First-principles data

At the HISS level, rhombohedral Ga4Al3P4As3 in R3m, #160 shows a theoretical widest gap near the Fermi level of 2.201 eV and a theoretical gap between filled and empty levels of 2.201 eV.
In the lab, undoped FeSi (cubic, P213) shows a band gap of 0.06 eV (approximate, below 100 K; gap closes at higher temperature). At the MN15 level, a nickel substitutional on iron in ε-FeSi (1 in 16) shows a theoretical widest gap near the Fermi level of 2.468 eV, a theoretical gap between filled and empty levels of 2.468 eV, a net spin moment of the cell of 2 μB and a largest spin moment on one atom of 0.689 μB.
As measured, Ga0.5In0.5As (alloy) has a band gap of 0.8 eV (polycrystal, 100 K, direct, n = 5e16 to 2.5e18 cm-3, photoconductivity). According to HLE16, a neutral vacancy on the arsenic sublattice (site 2 of 2) in orthorhombic InGaAs2 in Pmc2_1, #26 (32-atom cell) has a theoretical widest gap near the Fermi level of 0.780 eV and a theoretical gap between filled and empty levels of 0.000 eV.
According to rMS-RPBEl, a neutral selenium-on-molybdenum antisite (next to 1 S and 5 Se) in monoclinic W2Mo3S5Se5 in Cm, #8 (30-atom cell) has a theoretical widest gap near the Fermi level of 0.377 eV and a theoretical gap between filled and empty levels of 0.052 eV.
In experiments on undoped Lu2SiO5 (C2/c), the optical gap is 6.6 eV (8 K). At the DFT (PBEsol) level, Se substituting for O (site 2 of 5) in Lu2SiO5 in P21/c (1 in 20) shows a theoretical widest gap near the Fermi level of 3.746 eV and a theoretical gap between filled and empty levels of 3.746 eV.
According to B3LYP, monoclinic ZrSnS4 in P2_1, #4 has a theoretical widest gap near the Fermi level of 1.916 eV and a theoretical gap between filled and empty levels of 1.916 eV.
When undoped GdSF (P4/nmm) is measured, the band gap is 2.53 eV (optical absorption edge). According to PBE0, a bismuth substitutional on sulfur in tetragonal GdSF in P4/nmm, #129 (1 in 8) (remark: doubtful: the run may have ended in a false, metastable or unconverged electronic or spin state) has a theoretical widest gap near the Fermi level of 0.928 eV, a theoretical gap between filled and empty levels of 0.000 eV and a net spin moment of the cell of 56 μB.
According to TPSSh, high-temperature BaSiO3 has a theoretical widest gap near the Fermi level of 5.966 eV and a theoretical gap between filled and empty levels of 5.966 eV.
At the HSE06 hybrid DFT level, a silicon substitutional on phosphorus in orthorhombic B5N3PAs in Imm2, #44 (1 in 5) (remark: doubtful: the k-mesh, or the interpolation on it, may be too coarse) shows a theoretical widest gap near the Fermi level of 0.673 eV.
At the DD-RSH-CAM level, triclinic Cu2HgBr3I in P1, #1 shows a theoretical widest gap near the Fermi level of 2.502 eV and a theoretical gap between filled and empty levels of 2.502 eV.
According to RS-DDH, an indium substitutional on gallium in tetragonal MgGa2SiN4 in I-42m, #121 (1 in 10) has a theoretical widest gap near the Fermi level of 4.365 eV and a theoretical gap between filled and empty levels of 4.365 eV.
When undoped LiTaO3 (R3c) is measured, the band gap is 4.7 eV. At the HSE06 hybrid DFT level, a platinum substitutional on lithium in ferroelectric LiTaO3 in R3c, #161 (1 in 8) shows a theoretical widest gap near the Fermi level of 2.578 eV, a theoretical gap between filled and empty levels of 2.578 eV, a net spin moment of the cell of 1 μB and a largest spin moment on one atom of 0.665 μB.
At the B3LYP level, monoclinic HfVO4 in C2/m, #12 shows a theoretical widest gap near the Fermi level of 3.216 eV, a theoretical gap between filled and empty levels of 3.216 eV and a largest spin moment on one atom of 0.783 μB.
Measurements on SrTiO3 (I4/mcm) find a band gap of 3.26 eV (perovskite, single crystal, 3 K, optical absorption). According to PBEsol0, tetragonal SrTiO3 in I4/mcm has a theoretical widest gap near the Fermi level of 4.116 eV and a theoretical gap between filled and empty levels of 4.116 eV.
At the MGGAC level, monoclinic Ga2Al4N3P3 in Cm, #8 shows a theoretical widest gap near the Fermi level of 1.079 eV and a theoretical gap between filled and empty levels of 1.079 eV.
At the TM level, a neutral vacancy on the cadmium sublattice (site 1 of 2) in orthorhombic MgCd3O4 in Cmmm, #65 (32-atom cell) shows a theoretical widest gap near the Fermi level of 0.333 eV and a theoretical gap between filled and empty levels of 0.000 eV.